C2ScTa [R-3m] by PBEsol → volume 11.4 Å³/atom
GeSiW [Cm] by SevenNet-l3i5 (machine-learned potential) → volume 14.5 Å³/atom
O3PbSn [I4/m] by PBE → volume 18.0 Å³/atom [measured: O3PbSn (Fd-3m): volume 15.39 Å³/atom (diffraction)]
F2TaTe [P4/mmm] by WC → volume 21.8 Å³/atom
C5Pb3 [Cm] by rev-vdW-DF2 → volume 18.7 Å³/atom
hexagonal WC [P-6m2], +0.5% biaxial strain in the (0001) plane by PBEsol → volume 10.4 Å³/atom [measured: unstrained WC (P-6m2): volume 10.38 Å³/atom (300 K, diffraction)]
Sc2YLuO6 [P3m1] by SevenNet-l3i5 (machine-learned potential) → volume 12.3 Å³/atom
CuBS2 [R3m] by PBEsol → volume 14.3 Å³/atom
AlAs4Ga2In [R3m], [0001] axis strained uniaxially by -2% by PBE → volume 24.8 Å³/atom
Al3PAs2 [P3m1] by AM05 → volume 22.4 Å³/atom
Al11NiTa4 [C222] by EAM (force field) (remark: doubtful: it relaxed to a cell whose proportions differ from the given one's by over 8%) → volume 17.5 Å³/atom
potarite (HgPd) by PBEsol → volume 17.1 Å³/atom [measured: volume 16.95 Å³/atom (diffraction)]
HfN5Ti4 [R-3m], (0001) in-plane biaxial strain of -2% by GFN1-xTB (tight binding) → volume 9.1 Å³/atom
Mn2V2GeSi [P4mm] by SevenNet-l3i5 (machine-learned potential) (remark: not the ground state) → volume 13.0 Å³/atom
AsCd2P3Sn2 [Pc] by PBE → volume 27.1 Å³/atom
FeZnO2 [P-6m2] by vdW-DF-cx (remark: not the ground state) → volume 11.4 Å³/atom